First-principles data

According to GGA-PBEsol, IrCuGeS4 (space group Imma) has a directional harmonic mean hole mass ⟨1/mh*⟩⁻¹ of 0.534 m₀, a G_Hill of 57.97 GPa, an aggregate Young's modulus Y (VRH) of 148.1 GPa, a Poisson's ratio (Hill) of 0.277 and a longitudinal sound velocity vl (polycrystalline) of 5.443 km/s.

At the GGA-PBEsol level, B20 NiSi (space group P213) (+2.4% uniaxial strain along [001]) (remark: without LO-TO splitting) shows an ω_max(Γ) of 387 cm⁻¹. Measurements on NiSi (Pnma) find a highest zone-centre phonon of 398 cm⁻¹ (film, Raman scattering at room temperature).